Computed values

InSn [P4/mmm] (+2% uniaxial strain along [100]) was studied in r2SCAN (remark: doubtful: the k-mesh, or the interpolation on it, may be too coarse), where its energy relative to the unstrained cell equals 2.520 meV/atom and its uniaxial stress, positive in tension equals 1.328 GPa.
Within PBEsol, Fe₃Ge [#225] (+1% biaxial strain in the (110) plane) is found to have a density of states within about 0.2 eV of the Fermi level of 0.768 states/eV per atom, a mean Fermi velocity of 2.741 10⁵ m/s, a spin polarisation near the Fermi level of -19.96 %, a largest spin moment on one atom of 2.574 μB, an energy relative to the unstrained cell of 2.945 meV/atom and a mean in-plane stress, positive in tension of 3.946 GPa. Experiment gives unstrained Fe3Ge (Pm-3m) an ordered moment of 2.2 μB (for Fe, by magnetisation measurements).
Within PBEsol+SOC, MnCo₄Fe [#191] (-1.2% uniaxial strain along [0001]) (remark: doubtful) is found to have a density of states within about 0.2 eV of the Fermi level of 1.530 states/eV per atom, a largest spin moment on one atom of 2.149 μB and a largest orbital moment on one atom, in size of 0.047 μB.
Hf3Se3S2Te [P1] was studied in rev-vdW-DF2, where its energy of mixing from Hf3Se5Te and Hf3S5Te in the R3 structure equals 0.137 meV/atom.
Zn₃Ca₂STe₄ [#160] was studied in RS-DDH, where its computed smallest direct gap equals 2.220 eV.
Tl₂Se₅ [#87] was studied in PBEsol, where its bulk modulus equals 20 GPa.
Within HSE06, NaHS [#11] is found to have a computed smallest direct gap of 4.345 eV.
Within HSE06, LiHgBiF6 [P3] is found to have a computed smallest direct gap of 5.496 eV.
AlGaIn₃As₅ [#44] was studied in PBEsol (remark: without LO-TO splitting), where its highest zone-center phonon frequency equals 348 cm⁻¹.
cubic BaF₂ [#225] (+1.6% biaxial strain in the (110) plane) was studied in DD-PBE0, where its computed smallest direct gap equals 11.43 eV. Experiment gives unstrained BaF2 (fluorite, Fm-3m) a smallest direct gap of 11.0 eV (single crystal, Γ15-Γ1 interband transition, above exciton peak, reflection spectra).
AuSbS₂ [#6] was studied in HSE06+D3, where its volume equals 27.9 Å³ per atom.
Within PBEsol+DMFT, D019 GaFe₃ (+1.6% biaxial strain in the (10-10) plane, other dimensions held) is found to have a largest lasting moment of a d shell in the paramagnet of 1.654 μB and a largest instantaneous moment of a d shell of 2.271 μB.
SnAg₅ [#10] was studied in LDA, where its density of states within about 0.4 eV of the Fermi level equals 0.298 states/eV per atom.
Cs₃PS₃ [#160] was studied in BLYP (remark: doubtful: it relaxed to a cell whose proportions differ from the given one's by over 8%), where its formation energy equals -1.13 eV per atom.
Sc3GaAl2N6 [P3m1] was studied in SCAN+rVV10, where its mean electron effective mass equals 1.14 electron masses.
Within HSE06, P₂Te₂O₇ [#12] is found to have a mean distance from the P site to its 6 nearest neighbours of 2.136 Å.